{"compound": "NiAg₆", "space_group": "R-3m", "method": "PBEsol+DMFT", "theoretical band gap [eV]": 0.00}
{"compound": "InGa₆P₃Sb₄", "space_group": "R3m", "method": "r2SCAN", "lattice constant a [Å]": 4.174, "lattice constant c [Å]": 72.04, "density [g/cm³]": 5.101, "mean distance to the nearest neighbour [Å]": 2.509}
{"compound": "HfZrSe₂Te₂", "space_group": "P-3m1", "system": "under biaxial strain of +0.5% in the (0001) plane", "method": "r2SCAN+D3(BJ)", "energy relative to the unstrained cell [meV/atom]": 0.350, "mean in-plane stress, positive in tension [GPa]": 0.516}
{"compound": "Nb₁₅Co", "space_group": "Cmmm", "system": "+0.8% [010] uniaxial strain", "method": "r2SCAN", "volume [Å³ per atom]": 17.5}
{"compound": "Cd₃Zn₂Se₄Te", "space_group": "Imm2", "method": "Stillinger-Weber (force field)", "remark": "without LO-TO splitting", "highest zone-center phonon frequency [cm⁻¹]": 317}
{"compound": "Pt7AuSn", "space_group": "Imm2", "method": "r2SCAN", "volume [Å³ per atom]": 16.0}
{"compound": "PbCu₂SiTe₄", "space_group": "I222", "system": "with the lattice vectors of BaCu₂SiTe₄", "method": "r2SCAN", "onset of strong absorption (10 per μm) [eV]": 1.545, "reflectance at 589 nm [%]": 42.23, "refractive index at 589 nm": 3.758, "extinction coefficient at 589 nm": 1.839, "refractive index at 193 nm": 1.372, "extinction coefficient at 193 nm": 1.804}
{"compound": "Co₆PtPd", "space_group": "P4/mmm", "system": "+2.4% [110] uniaxial strain", "method": "PBEsol+DMFT", "theoretical band gap [eV]": 0.00}
{"compound": "Li₂YScSe₄", "space_group": "P2/m", "method": "LMBJ", "remark": "doubtful", "mean electron effective mass [electron masses]": 0.57}
{"compound": "B2 NiMn", "space_group": "Pm-3m", "system": "-1% uniaxial strain along [001]", "method": "v2-sregTM", "density of states within about 0.2 eV of the Fermi level [states/eV per atom]": 0.742, "mean Fermi velocity [10⁵ m/s]": 3.177, "spin polarisation near the Fermi level [%]": -61.88, "largest spin moment on one atom [μB]": 3.530}
{"compound": "MgSnF6", "space_group": "P-31c", "method": "r2SCAN", "volume [Å³ per atom]": 12.6}
{"compound": "ScTiMn₂", "space_group": "P4/mmm", "method": "PET-OMat-S (machine-learned potential)", "formation energy [eV per atom]": -0.11}
{"compound": "NbIrCo", "space_group": "P63/mmc", "method": "r2SCAN", "elastic constant C33 [GPa]": 518.8, "elastic constant C44 [GPa]": 108.6, "Poisson's ratio (Hill average)": 0.306, "longitudinal speed of sound in a polycrystal [km/s]": 5.735, "transverse speed of sound in a polycrystal [km/s]": 3.035, "elastic Debye temperature [K]": 420.9}
{"compound": "BiCsSe2", "space_group": "R-3m", "system": "on the lattice of SmCsSe2", "method": "PBEsol", "bulk modulus [GPa]": 36}
{"compound": "FeCo₂Ga", "space_group": "Fm-3m", "system": "under an applied pressure of 4.5 GPa", "method": "WC", "theoretical band gap [eV]": 0.00, "measured": "FeCo2Ga (Fm-3m) at ambient pressure: band gap 0 eV (metallic, no gap)"}
{"compound": "AuIn₃Bi₃", "space_group": "Fmm2", "system": "with the lattice vectors of CuIn₃Bi₃", "method": "PBEsol", "theoretical band gap [eV]": 0.00}
{"compound": "HfTaGe", "space_group": "P4/nmm", "method": "r2SCAN", "density of states within about 0.2 eV of the Fermi level [states/eV per atom]": 0.330}
{"compound": "GaAl₄Sb₂As₃", "space_group": "I-4m2", "method": "HSE06", "elastic Debye temperature [K]": 344.2}
{"compound": "palmierite-type barium orthovanadate", "system": "+0.5% [1-100] uniaxial strain", "method": "r2SCAN", "theoretical band gap [eV]": 4.14, "measured": "unstrained Ba3V2O8 (rhombohedral, R-3m): optical gap 4.0 eV (fundamental absorption boundary, optical absorption)"}
{"compound": "VWZr2C4", "space_group": "R-3m", "method": "N12", "volume [Å³ per atom]": 10.8}
{"compound": "Hf₄Si₂GeZn", "space_group": "P-6m2", "method": "HSE06", "formation energy [eV per atom]": -0.37}
{"compound": "C6H6N2OSe2", "space_group": "P21", "system": "on the lattice of C6H6N2OS2", "method": "HSE06+D3(BJ)", "remark": "doubtful", "mean electron effective mass [electron masses]": 5.01}
{"compound": "C₂H₃InClN", "space_group": "P2₁/m", "system": "under an applied pressure of 0.5 GPa", "method": "HSE06+D3", "mean electron effective mass [electron masses]": 0.18}
{"compound": "FrKAlAgCl₆", "space_group": "F-43m", "method": "PBEsol", "shear modulus (Hill average) [GPa]": 11.61, "Young's modulus (Hill average) [GPa]": 31.29, "elastic constant C11 [GPa]": 49.77, "elastic constant C12 [GPa]": 26.31, "elastic constant C44 [GPa]": 11.53}
{"compound": "C₈H₂₁NO₄Te", "space_group": "P-1", "method": "LDA", "remark": "doubtful", "hole mass (harmonic mean over directions) [m_e]": 3.348}
{"compound": "FeRhCu₂", "space_group": "P4/mmm", "method": "TPSS", "remark": "doubtful: it includes the strain energy of another functional's geometry", "formation energy [eV per atom]": 0.05}
{"compound": "In4GeO3", "space_group": "I4/mmm", "method": "HSE06", "density of states within about 0.2 eV of the Fermi level [states/eV per atom]": 0.247}
{"compound": "LaMnSb₂", "space_group": "P4/nmm", "method": "r2SCAN", "density of states within about 0.2 eV of the Fermi level [states/eV per atom]": 0.708, "largest spin moment on one atom [μB]": 4.146}
{"compound": "Al₂Ga₂P₃As", "space_group": "P3m1", "method": "HSE06", "theoretical band gap [eV]": 2.12}
{"compound": "WPd₂Au", "space_group": "R-3m", "method": "PBEsol+DMFT", "largest lasting moment of a d shell in the paramagnet [μB]": 0.041, "largest instantaneous moment of a d shell [μB]": 0.744, "mass enhancement of the quasiparticles": 1.035}
{"compound": "CoS2O7", "space_group": "P-1", "method": "PBEsol", "formation energy [eV per atom]": -1.25}
{"compound": "Sr₅LaN₄", "space_group": "C2/m", "system": "under biaxial strain of +0.5% in the (100) plane", "method": "r2SCAN", "remark": "doubtful: the average over energy may be far from the value at the Fermi level itself, and can even change the other way", "density of states within about 0.2 eV of the Fermi level [states/eV per atom]": 0.284}